DFT results

CuAu-ordered AISe ((110)-plane biaxial strain: +1.5%) was studied in GGA-PBEsol, where its V/N equals 27.4 Å³ per atom. In experiments on unstrained AgInSe2 (I-42d), the volume is 27.27 Å³/atom (diffraction).
HfTiO4 (Cm) was studied in PW91 (remark: doubtful), where its conduction-band effective mass equals 6.26 mₑ.
Within r²SCAN, the strontium cadmium oxide SrCdO2 (P4/mmm, #123) (at the lattice parameters of SrCaO2) is found to have a calculated smallest direct gap of 0.750 eV.
Within r2SCAN+rVV10, SnPS3 (Pc, #7) is found to have a reciprocal of the direction-averaged inverse hole effective mass of 0.738 mₑ.
ordered Si0.5Sn0.5O2 (P-4m2, #115) was studied in WC, where its reciprocal of the direction-averaged inverse hole effective mass equals 1.432 mₑ.
BiSbS2I2 (Pmn2_1, #31) ([100] axis strained uniaxially by +1%) was studied in SevenNet-0+D3(BJ) (machine-learned potential), where its strain energy equals 0.353 meV atom⁻¹ and its σ (uniaxial, tension positive) equals 0.385 GPa.
PbSi3Ge4 (Pm) was studied in PET-MAD-S 1.6 (machine-learned potential) (remark: without LO-TO splitting), where its top zone-centre optical mode equals 441 cm⁻¹.
Within GGA-PBEsol, the tantalum vanadium molybdenum selenide TaV2MoSe6 (R3, #146) ((0001)-plane biaxial strain: +2.25%) (remark: doubtful: the smearing may have much effect on the result) is found to have a net spin moment of 0.27 μ_B/atom.
HfGeO4 (P-4m2) was studied in r²SCAN, where its calculated energy gap equals 1.66 eV.
ordered Nb0.5Ta0.5 (Pm-3m, #221) was studied in rVV10, where its V/N equals 18.6 Å³ per atom.
ordered Ge0.4Si0.6 (C2/m, #12) was studied in PET-OMat-S (machine-learned potential), where its V/N equals 21.6 Å³ per atom.
Within GGA-PBE, ordered AgTa0.5Nb0.5O3 (R3, #146) ((0001) in-plane biaxial strain of +2%, no out-of-plane cell relaxation) is found to have a strain energy of 8.224 meV atom⁻¹ and a mean in-plane stress (negative in compression) of 5.294 GPa.